{"compound": "(100)-oriented CoAu₃Cu₂Sn₆ surface", "space_group": "C2/m", "system": "6.5 Å thick layer", "method": "r2SCAN+rVV10", "work function [eV]": 4.7}
{"compound": "CaSeO₄", "space_group": "Cmce", "method": "revPBE0", "calculated largest energy gap near the Fermi level [eV]": 6.850, "calculated energy gap between occupied and unoccupied states [eV]": 6.850}
{"compound": "Ir₃Co", "space_group": "Pmmm", "system": "neutral Co-on-Ir antisite defect (next to 2 Co and 10 Ir), 32 atoms/cell", "method": "r2SCAN+rVV10", "electronic density of states near the Fermi level (within about 0.4 eV) [states/eV per atom]": 0.986, "spin polarization ratio near the Fermi energy [%]": -12.39, "M_tot per cell [μ_B]": 18.59, "maximum local spin moment [μ_B]": 1.994}
{"compound": "(11-20)-oriented LiNbO₂ surface", "space_group": "R3m", "system": "8.7 Å thick layer", "method": "HSE06", "surface energy γ [J m-2]": 2.4}
{"compound": "(10-10)-oriented Mg₃Y₃PtPd₂ surface", "space_group": "P-62m", "system": "12.6 Å thick layer", "method": "PBEsol", "electronic density of states near the Fermi level (within about 0.2 eV) [states/eV per atom]": 0.839}
{"compound": "alpha-quartz SiO₂", "system": "substitutional Mg on the Si site, 1 of 9 replaced", "lab value": "SiO2 (P3221): optical gap 8.5 eV (the onset of absorption, not the exciton's peak, at 80 K, by optical absorption, on a single crystal)", "method": "r2SCAN", "calculated largest energy gap near the Fermi level [eV]": 4.767, "calculated energy gap between occupied and unoccupied states [eV]": 0.961}
{"compound": "Ru₅GeSi₄", "space_group": "P4/mmm", "method": "PBEsol", "cell volume per atom [Å^3/atom]": 13}
{"compound": "(110)-oriented PtNi₂CuAl₄ surface", "space_group": "P4mm", "system": "8.2 Å thick layer", "method": "r2SCAN", "average distance from each atom to its closest neighbor [Å]": 2.481, "z_max − z_min of the slab's atomic positions [Å]": 6.550, "shortest interatomic distance [Å]": 2.373}
{"compound": "YScCS", "space_group": "P6₃mc", "method": "PET-OMat-S (machine-learned potential)", "ΔEf [eV per atom]": -1.3}
{"compound": "Pb₃O₄", "space_group": "Pbam", "method": "HSE06", "median energy of optical excitations [eV]": 6.611}
{"compound": "Pb₄Sn₂SeTe₅", "space_group": "P3m1", "method": "HSE06", "calculated largest energy gap near the Fermi level [eV]": 0.808, "calculated energy gap between occupied and unoccupied states [eV]": 0.808}
{"compound": "MoVPt₂Se₈", "space_group": "P2", "system": "neutral Se-site vacancy (site 2 of 4), 24 atoms/cell", "method": "r2SCAN+rVV10", "average outward relaxation of the first-neighbor shell around the defect [Å]": 0.119, "maximum atomic displacement in the host lattice [Å]": 0.396}
{"compound": "Al7P6As", "space_group": "Imm2", "system": "Si substituting for Al (site 1 of 4), 1 in 14", "method": "HSE06", "remark": "doubtful", "M_tot per cell [μ_B]": 0.000, "maximum local spin moment [μ_B]": 0.000}
{"compound": "In₄HfSn₂O₁₂", "space_group": "P1", "method": "r2SCAN", "remark": "doubtful", "hole conductivity effective mass (directional harmonic mean) [m0]": 3.667}
{"compound": "CaThI₆", "space_group": "C2/m", "system": "two-dimensional crystal, 1L", "method": "rVV10", "ionization potential (IP) [eV]": 6.4}
{"compound": "Cd3ZnS4", "space_group": "Pm", "system": "Te substituting for S (site 1 of 8), 12.5% Te", "method": "HSE06", "unit-cell edge length a [Å]": 7.199, "lattice parameter b [Å]": 4.123, "c [Å]": 13.73, "average nearest-neighbor distance at the 4-coordinate dopant site [Å]": 2.729, "volumetric strain based on volume per atom [%]": 4.458}
{"compound": "ScIn3C2S2", "space_group": "R-3m", "method": "r2SCAN", "electronic density of states near the Fermi level (within about 0.4 eV) [states/eV per atom]": 0.213, "mixing enthalpy with respect to R-3m Sc₂CS and R-3m In₂CS [meV atom⁻¹]": 21.69}
{"compound": "Hf₂TiSe₂Te₄", "system": "neutral Ti-on-Te antisite defect (next to 3 Hf) in a sheet, 27 atoms/cell", "method": "r2SCAN", "electronic density of states near the Fermi level (within about 0.4 eV) [states/eV per atom]": 0.531}
{"compound": "Ta₃IrRh₂", "space_group": "P4/mmm", "system": "neutral Ta-site vacancy (next to 8 Rh and 4 Ta), 24 atoms/cell", "method": "r2SCAN+SOC", "electronic density of states near the Fermi level (within about 0.4 eV) [states/eV per atom]": 0.712}
{"compound": "Y₂Rh₃Cu", "space_group": "R-3m", "method": "r2SCAN", "unit-cell edge length a [Å]": 5.404, "c [Å]": 12.24}
{"compound": "YRu₂GeP", "space_group": "I4mm", "system": "neutral Ge-site vacancy, 25-atom host supercell, chemical potentials taken from the elemental phases", "method": "PET-OMat-S (machine-learned potential)", "energy of formation [eV]": 3.3}
{"compound": "(110)-oriented Zr₄FeGa surface", "space_group": "P4/mcc", "system": "4.6 Å thick layer", "method": "N12", "electronic density of states near the Fermi level (within about 0.2 eV) [states/eV per atom]": 1.338}
{"compound": "WIr₃", "system": "thin (100)-oriented layer, ~9 Å thick ({0001} of the parent hexagonal lattice), outermost Ir replaced by Co", "method": "PBEsol", "net spin moment [Bohr magnetons per atom]": 0.4}
{"compound": "(100)-oriented Ga₂Al₃P₃Sb₂ surface", "space_group": "Imm2", "system": "8.1 Å thick layer", "method": "WC", "calculated energy gap [eV]": 1.1}